Computed values

Crystal  Symmetry  System  Theory  Volume [Å³ per atom]  experiment
C₄H₄N₂O₃  P-1, no. 2  at 1.5 GPa  HSE06+D3  8  C4H4N2O3 (P-1) at ambient pressure: volume = 9.08 Å³/atom (150 K, diffraction)
antiperovskite Ca₃SnO  -  at 1 GPa  mBEEF  23  Ca3SnO (Pm-3m) at ambient pressure: volume = 22.59 Å³/atom (diffraction)
CsInS₂  R-3m, no. 166  -  HSE06  27  -
Cd3Hg2Se2Te3  Cm  -  Stillinger-Weber (force field)  31  -
TaPdTe₄  Cm, no. 8  +0.5% biaxial strain in the (100) plane  rev-vdW-DF2  26  -
RbKLiP  P63mc  -  HSE06  31  -
HfRhCuZn  I-4m2, no. 119  -  OFR2  15  -
K2LiAlH6  Fm-3m  -  r2SCAN  12  -
LaAg₂O₄  I4₁/a, no. 88  -1.5% biaxial strain in the (001) plane  PET-MAD-S 1.6+D3(BJ) (machine-learned potential)  13  -
Li₂PbGeS₃Se  Cm, no. 8  -  HSE06  22  -
Ta4CoNi  F222  -  r2SCAN  15  -
C₄H₅BrN₂O  P-1, no. 2  -1% biaxial strain in the (001) plane  PET-MAD-S 1.6+D3(BJ) (machine-learned potential)  11  unstrained C4H5BrN2O (P-1): volume = 11.53 Å³/atom (293 K, diffraction)
HgNiC4N4S4  I-4  -  PBEsol  21  -
V₂MoGe₂  P4/mbm, no. 127  -  PBEsol  14  -
In₂B₃N₃P₂  I-4m2, no. 119  -  PET-OMat-S (machine-learned potential)  13  -
Rb2PdBrCl2I  Amm2  -  r2SCAN  36  -